formula	symmetry	system	method	remark	result	experiment
Hf$_4$VCr$_2$N$_7$	No. 12	-	PW91	-	DOS within ~0.4 eV of E$_F$ 0.391 states/eV per atom; spin polarization ratio near the Fermi energy 29.06 %; maximum spin magnetic moment on a single atom 2.762 μ_B	-
HfSnO4	Cmmm	+1.6% biaxial strain in the (001) plane	DFT (PBEsol)	-	longest Sn bond length in the first coordination shell 2.107 Å; perpendicular strain ε$_⊥$ along the (001) normal -0.977 %	-
L12 Ni$_3$Fe	-	(001) biaxial strain, ε$_∥$ = +3%, ε$_⊥$ = 0	EAM (force field)	-	ΔE vs. the undeformed cell 29.95 meV atom⁻¹; average in-plane normal stress (+ tensile, − compressive) 13.19 GPa	-
BaFeO$_3$	No. 221	-	DFT-LDA	-	cell length a 3.865 Å; calculated density 6.934 g cm⁻³; mean nearest-neighbour distance 2.093 Å; shortest Fe–X distance (X in the first shell) 1.933 Å; longest Fe bond length in the first coordination shell 1.933 Å	a = 3.97 Å (cubic perovskite, powder); BaFeO3 (perovskite type): density 6.303 g/cm³ (X-ray cell volume)
TiTaSi4	Amm2	-	MS2	-	DOS within ~0.2 eV of E$_F$ 0.430 states/eV per atom	-
Pb$_3$GeSn$_2$	No. 44	-	PBE+D3(BJ)	-	DOS within ~0.2 eV of E$_F$ 0.181 states/eV per atom	-
ordered Cd$_{0.5}$Zn$_{0.5}$S$_{0.5}$Se$_{0.5}$	No. 156	+2.25% [0001]/[11$\bar{2}$0] shear strain	HSE06@PBE	-	calculated E$_g$ 1.4 eV	Cd0.5Zn0.5S0.5Se0.5 (wurtzite, P63mc): band gap 2.43 eV (film, 300 K, optical transmission)
CuAuSn$_8$	No. 21	-	PET-OMat-S (machine-learned potential)	without LO-TO splitting	highest optical phonon frequency at Γ 151 cm⁻¹	-
HfZr2SiO8	Amm2	-	HSE06 hybrid DFT	-	calculated E$_g$ 5.1 eV	-
1T-hafnium disulfide	No. 164	uniaxially strained by +2% along [1$\bar{1}$00]	PBE+D3(BJ)	-	lowest ω$_{opt}$(Γ) (< 0 if imaginary) 145.5 cm⁻¹; average high-frequency dielectric constant 8.831; n$_{avg}$ (long-wavelength limit, mean over directions) 2.972	unstrained HfS2 (CdI2 type, P-3m1): electronic permittivity 5.3 (in the basal plane, 298 K, infrared reflectance); unstrained HfS2 (P-3m1): refractive index 2.49
wurtzite GaP	P63mc	+1.5% biaxial strain in the (0001) plane	r2SCAN meta-GGA	without LO-TO splitting	highest optical phonon frequency at Γ 370 cm⁻¹	unstrained GaP (F-43m): highest zone-centre phonon 366 cm⁻¹ (300 K, infrared reflectivity)
RuCuAl$_4$	No. 11	uniaxially strained by -1.5% along [001]	DFT (PBE)	-	DOS within ~0.4 eV of E$_F$ 0.406 states/eV per atom	-
cubic perovskite strontium titanate	-	(001) plane strained biaxially by -3%	DFT (PBE)	-	volume 12 A^3/atom	unstrained SrTiO3 (Pm-3m): volume 11.91 Å³/atom (diffraction)
CrCl$_3$ (chromium(III) chloride)	No. 148	in the CrBr$_3$ lattice	rVV10	-	lowest ω$_{opt}$(Γ) (< 0 if imaginary) 95.40 cm⁻¹	-
ordered Mg$_{0.5}$Zn$_{0.5}$Se	No. 156	-	r2SCAN meta-GGA	-	calculated lowest direct bandgap 2.307 eV	-
beta-tin	-	(110) plane strained biaxially by -0.5%	PET-OMat-S (machine-learned potential)	-	volume 28 A^3/atom	unstrained Sn (I41/amd): volume 27.05 Å³/atom (diffraction)
Mg3Cd3S5Se	P3m1	+2.25% shear strain between [1-100] and [11-20]	SevenNet-l3i5 (machine-learned potential)	-	ΔE vs. the undeformed cell 0.636 meV atom⁻¹; shear stress component 0.359 GPa	-
Ag3AsSe3	R3c	+0.5% biaxial strain in the (0001) plane	DFT (PBE)	-	calculated E$_g$ 0.5 eV	-
Sr2BiNbO6	Pmm2	-	rVV10	-	lowest ω$_{opt}$(Γ) (< 0 if imaginary) -64.52 cm⁻¹	-
C11b niobium disilicide	-	-	DFT-LDA	-	cell length a 3.244 Å; cell parameter along the c axis 8.164 Å; calculated density 5.761 g cm⁻³; mean nearest-neighbour distance 2.662 Å	NbSi2 (P6222): density 5.7 g/cm³ (X-ray)
MnCoPtNi	No. 47	-	PET-OMat-S (machine-learned potential)	-	volume 13 A^3/atom	-
α-lithium gallate	No. 166	-	DFT (PBEsol)	-	cell length a 2.916 Å; cell parameter along the c axis 14.43 Å; calculated density 5.094 g cm⁻³; mean nearest-neighbour distance 2.038 Å	a = 2.911, c = 14.466 Å (powder); LiGaO2 (orthorhombic, point group mm2, Pna21): density 4.187 g/cm³ (single crystal)
rock-salt titanium nitride	No. 225	-	DFT (PBEsol)	-	DOS within ~0.2 eV of E$_F$ 0.406 states/eV per atom; ⟨v$_F$⟩ 7.272 10⁵ m/s	-
ordered Ge$_{0.125}$Si$_{0.875}$C	No. 160	-	DFT (PBEsol)	-	harmonic average of the effective mass of holes over crystal directions 0.650 m_e	-
ordered W$_{0.5}$Mo$_{0.5}$S$_{1.75}$Se$_{0.25}$	No. 156	-	r2SCAN meta-GGA	-	calculated E$_g$ 0.7 eV	-
W2Mo2Se3STe4	-	sheet, +1% biaxial strain in its plane	DFT (PBE)	-	m$_e$* 0.49 m_e	-
CrGa$_2$O$_4$	No. 227	-	DFT (PBE)	not the ground state	net spin moment 0.0 μB/atom	-
Pb$_3$ZrTi$_2$O$_9$	No. 6	uniaxially strained by -1.6% along [001]	DFT (PBEsol)	-	cell length a 5.832 Å; length of lattice vector b 3.978 Å; cell parameter along the c axis 8.786 Å; calculated density 8.034 g cm⁻³; mean nearest-neighbour distance 2.014 Å; shortest Ti–X distance (X in the first shell) 1.754 Å	-
ordered Ta$_{0.5}$Nb$_{0.5}$S$_2$	No. 164	uniaxially strained by +1.2% along [1$\bar{1}$00]	PBE+D3(BJ)	-	cell length a 3.352 Å; cell parameter along the c axis 22.97 Å; calculated density 6.016 g cm⁻³; mean nearest-neighbour distance 2.468 Å; shortest Nb–X distance (X in the first shell) 2.468 Å; longest Nb bond length in the first coordination shell 2.474 Å	-
ordered Ge$_{0.5}$Sn$_{0.5}$O$_2$	No. 65	-	AM05	-	calculated lowest direct bandgap 0.832 eV	-
Ti2CuAl	Cmmm	+1.2% uniaxial strain along [100]	EAM (force field)	-	ΔE vs. the undeformed cell 0.607 meV atom⁻¹; uniaxial stress (+ tensile, − compressive) 0.931 GPa	-
Cs$_2$V$_2$OF$_{10}$	No. 13	-	PBE+U	-	maximum spin magnetic moment on a single atom 0.000 μ_B	-